Simulation summary

In₂Ga₃PAs₄ [R3m] was studied in PBE+D3, where its minimum optical phonon frequency ω_min at the Γ point (imaginary modes negative) equals 37.71 cm⁻¹.
SnZnSSe [P6̄m2] was studied in rev-vdW-DF2, where its lattice parameter a equals 3.883 angstrom, its c equals 17.77 angstrom, its D_calc equals 4.226 g/cm^3 and its ⟨d_NN⟩ equals 2.497 angstrom.
Within GGA-PBE, zinc-blende GaP [F4̄3m] is found to have a Poisson's ratio (Voigt–Reuss–Hill average) of 0.222, a H_V (empirical estimate) of 7.736 GPa, a longitudinal wave speed c_L in a polycrystal of 5.980 km s⁻¹, a transverse elastic wave velocity in the polycrystal of 3.574 km s⁻¹ and a Debye temperature from elastic wave velocities of 427.9 K. When GaP (F-43m) is measured, the Poisson's ratio is 0.31 (single crystal), the Knoop hardness is 964 kgf/mm² (zincblende), the longitudinal speed of sound is 6.3 km/s, the transverse speed of sound is 3.75 km/s and the Debye temperature is 446 K (sphalerite).
Sn2GeSi7 [Cm] (+1% biaxial strain in the (010) plane) was studied in PET-OMat-S (machine-learned potential), where its average volume per atom equals 24 Å³/atom.
LaPd₂Ge₂ [I4/mmm] was studied in r²SCAN+rVV10, where its average volume per atom equals 19 Å³/atom.
Ag3Cu3Sn2 [Pm] (+1.5% biaxial strain in the (001) plane) was studied in PET-OMAD-S (machine-learned potential), where its average volume per atom equals 16 Å³/atom.
Within r²SCAN, TaVO₅ [P2₁/m] (-1.5% biaxial strain parallel to (010)) is found to have an average volume per atom of 13 Å³/atom. Experimentally, unstrained TaVO5 (Pnma) has a volume of 16.19 Å³/atom (diffraction).
MgCoO₂ [P3m1] was studied in SevenNet-0 (machine-learned potential) (remark: without LO-TO splitting), where its highest Γ-point phonon frequency equals 491 cm⁻¹.
Within Vashishta (force field), 2H-SiC [P63mc] (+0.75% biaxial strain in the (0001) plane) is found to have a ΔE vs. the undeformed cell of 1.575 meV/atom and a mean biaxial stress (tension positive) of 3.262 GPa.
Within LDA+U, α-Sr₂CrO₄ [I4/mmm] is found to have a total magnetic moment per atom of 0.3 μB/atom.
NbMo [Cmmm] was studied in GGA-PBEsol, where its D_calc equals 9.634 g/cm^3, its ⟨d_NN⟩ equals 2.753 angstrom, its lattice parameter a equals 3.195 angstrom, its length of lattice vector b equals 4.544 angstrom, its c equals 4.484 angstrom and its smallest separation between any molybdenum atom and another atom equals 2.753 angstrom.
VAsO₅ [P1̄] (+2% biaxial strain parallel to (001)) was studied in vdW-DF2, where its average volume per atom equals 16 Å³/atom. In the lab, unstrained VAsO5 (P21/c) shows a volume of 11.92 Å³/atom (298 K, diffraction).
Within SevenNet-l3i5 (machine-learned potential), CrTiHfN₃ [P3m1] (-1.2% axial strain in the [0001] direction) is found to have an average volume per atom of 10 Å³/atom.
hexagonal La2O3 [P-3m1] was studied in GGA-PBEsol, where its average volume per atom equals 16 Å³/atom. As measured, La2O3 (Ia-3) has a volume of 18.62 Å³/atom (diffraction).
GaN [P63/mmc] (started as NiAs type) was studied in GFN1-xTB (tight binding), where its average volume per atom equals 11 Å³/atom. In experiments on GaN (P63mc), the volume is 11.52 Å³/atom (diffraction).
Within MACE-MPA-0 (machine-learned potential), Y₄SbO₄Cl [P2/m] is found to have a Hill shear modulus of 34.59 GPa, a Young's modulus (Voigt–Reuss–Hill average) of 89.56 GPa, a Poisson's ratio (Voigt–Reuss–Hill average) of 0.295, a longitudinal wave speed c_L in a polycrystal of 4.814 km s⁻¹, a transverse elastic wave velocity in the polycrystal of 2.597 km s⁻¹ and a Debye temperature from elastic wave velocities of 325.3 K.